DFT results

| formula | space group | functional | bulk modulus [GPa] | measured |
|---|---|---|---|---|
| eta-Ti4Cu2O | - | r2SCAN | 166 | - |
| hexagonal MgB2 | - | r2SCAN | 153 | bulk modulus = 143.9 GPa (ceramic, resonant ultrasound spectroscopy) |
| intermetallic LaMg11Ni | C2/m, no. 12 | r2SCAN | 44 | - |
| GdCoSi3 | I4mm | r2SCAN | 130 | - |
| intermetallic Ca2LaIn3 | Cmmm, no. 65 | r2SCAN | 42 | - |
| C4H10N3O5P | P-1, no. 2 | r2SCAN+rVV10 | 19 | - |
| intermetallic Sr3Ni2Al7 | R-3m, no. 166 | r2SCAN | 64 | - |
| Ca2ScF7 (calcium scandium fluoride) | P21/c, no. 14 | r2SCAN | 85 | - |
| Eu3RuO7 (europium ruthenium oxide) | Cmcm, no. 63 | r2SCAN | 136 | - |
| CaNbF7 | P21/m | r2SCAN | 64 | - |
| intermetallic YNiPd | Imma, no. 74 | r2SCAN | 130 | - |
| intermetallic SrMgAg2Al2 | P-3m1, no. 164 | r2SCAN | 56 | - |